Computed values

At the LDA level, monoclinic NbMo2PtTe8 (#10) shows a calculated band gap of 0.00 eV.

According to r²SCAN, monoclinic Ag3CoCu6Al2 (#8) has an electronic density of states near the Fermi level (within about 0.4 eV) of 0.314 states/eV per atom, a degree of spin polarisation around E_F of -8.18 % and a maximum local spin moment of 1.982 μB.

At the PBEsol level, PbSiGe6 (I-4) (-2.25% biaxial strain in the (110) plane) shows an electronic density of states near the Fermi level (within about 0.2 eV) of 0.038 states/eV per atom, an energy difference ΔE with respect to the unstrained lattice of 10.83 meV per atom and an average in-plane stress (σ_xx + σ_yy)/2 (tensile > 0) of -3.198 GPa.

Experimentally, C4H8N10O8 (P-1) at ambient pressure has a volume of 9.79 Å³/atom (296 K, diffraction). At the rVV10 level, triclinic C4H8N10O8 (#2) (under 6 GPa pressure) shows a volume per atom of 8.1 Å³/atom.

At the PBEsol level, tetragonal Ca2Ir4ZnSi3 (#115) shows a volume per atom of 16.7 Å³/atom.

According to r²SCAN, tetragonal TaCo2Al5 (#139) (under 6 GPa pressure) has an electronic density of states near the Fermi level (within about 0.2 eV) of 0.146 states/eV per atom, a G_H of 129.8 GPa, an E_Hill of 315.9 GPa, a C11 of 350.2 GPa, a C12 of 102.2 GPa and a C13 of 116.7 GPa.

According to r²SCAN, rhombohedral W2Co3Ni3 (#155) ((0001)-plane biaxial strain: +0.75%) has a lattice strain perpendicular to the (0001) planes of -0.728 %.

According to PBEsol, orthorhombic Li7Cu (#47) has an electronic density of states near the Fermi level (within about 0.2 eV) of 0.420 states/eV per atom and a relative energy E_rel (reference: Cmmm structure) of 6.97 meV per atom.